DFT results

tetragonal Ba2FeNbO6 (barium ferroniobate) (space group P4/mmm, tetragonal)
functional: GGA-PBEsol
remark: not the ground state
bulk modulus B0: 139 GPa

rock-salt zinc monoxide
functional: MACE-MPA-0+D3(BJ) (machine-learned potential)
bulk modulus B0: 195 GPa
measured: bulk modulus = 191 GPa (powder, 300 K, X-ray P-V-T Birch-Murnaghan fit)